Calculated properties

Crystal; Symmetry; Case; Method; Cell volume per atom [Å³ per atom]; experimental value
β-NiMn; -; -; GGA-PBEsol; 11.8; volume = 13.23 Å³/atom (diffraction)
Ge15Si; P3m1; +1.2% biaxial strain in the (0001) plane; GFN1-xTB (tight binding); 24.6; -
Ta₂Nb₄AsP₅; Imm2, #44; -1.5% biaxial strain in the (001) plane; GGA-PBEsol; 15.6; -
LiInHf₂O₆; R3, #146; -1% uniaxial strain along [0001]; GGA-PBEsol; 12.0; -
CuCrHfSe₄; P2/m, #10; +1% uniaxial strain along [001]; PET-OMat-S (machine-learned potential); 21.0; -
δ-HAlO₂; Pmn2₁, #31; -; GGA-PBEsol; 7.0; volume = 7.05 Å³/atom (diffraction)
TaWC₂; R3̄m, #166; -; PET-OMAD-S (machine-learned potential); 10.6; -
Nb₃Ru₃SnGeSi₂; Pm, #6; -; r²SCAN; 17.1; -
InScAl₂Sb₄; Pmm2, #25; -; revPBE; 34.1; -
BeZnS2; R3m; +2% biaxial strain in the (0001) plane; MACE-MPA-0 (machine-learned potential); 17.9; -
β′-MgAg; -; -; r²SCAN+rVV10; 17.7; volume = 16.85 Å³/atom (diffraction)
YCuOS; Pmm2, #25; -; GGA-PBE; 17.4; -